First-principles data

pyrite-type NiSe2 [Pa-3, no. 205]; r2SCAN+rVV10; ΔE_f: -0.35 eV/atom [observed: formation enthalpy -108.78 kJ/mol]
YMnO3 [P63cm]; revPBE; net magnetization: 0.27 Bohr magnetons per atom [observed: YMnO3 (hexagonal, P63cm): saturation moment per atom 0.04 μB (in a saturating field, average per Mn over oxygen-deficient strained film on Al2O3 with coexisting ferromagnetic and antiferromagnetic regions, SQUID magnetometry)]
rhombohedral CsGeBr3; DFT (PBE); lattice parameter along the a axis: 8.029 Å; length of lattice vector c: 10.273 Å [observed: a = 7.899, c = 9.998 Å (powder X-ray diffraction)]
hcp Tm [P63/mmc]; rVV10; speed of sound for longitudinal waves: 3.11 km/s; shear-wave speed: 1.83 km/s; Debye temperature θ_D: 193 K [observed: longitudinal speed of sound 3.009 km/s (293 K), transverse speed of sound 1.809 km/s (293 K), Debye temperature 200 K (low-temperature limit)]
cubic CeB6 [Pm-3m, no. 221]; DFT (PBE); atomic volume: 10.0 Å³ per atom [observed: volume 10.12 Å³/atom (165 K, diffraction)]
zinc-blende CdSe [F-43m, no. 216]; HSEsol; calculated smallest direct band-gap energy E_g,dir: 1.41 eV [observed: band gap 1.7 eV (sphalerite, 300 K, direct)]
diamond cubic Si [Fd-3m]; optB88-vdW; c33: 153 GPa; c44: 76.3 GPa; c66: 76.3 GPa [observed: C33 165.7 GPa (single crystal, literature standard; sample axes, axes 1 and 2 not cube axes), C44 79.6 GPa (diamond, single crystal, pure)]
orthorhombic Nb6K4O17 [Pna21, no. 33]; revPBE+D3 (remark: without LO-TO splitting); top zone-centre optical mode: 901 cm⁻¹
orthorhombic Sn2SrSe4 [Fdd2, no. 43]; SCAN (remark: it relaxed far from the starting structure); calculated smallest direct band-gap energy E_g,dir: 1.50 eV
trigonal Al3Pt2 [P-3m1, no. 164]; DFT (PBEsol); atomic volume: 15.9 Å³ per atom
orthorhombic CrCs2O4 [Pnma, no. 62]; DFT (r2SCAN); energy required to separate the solid into free neutral atoms: 4.48 eV/atom
NaCl-type SnTe; LAK; c33: 96.5 GPa; c44: 17.4 GPa; c66: 17.4 GPa [observed: C44 11.72 GPa (298 K)]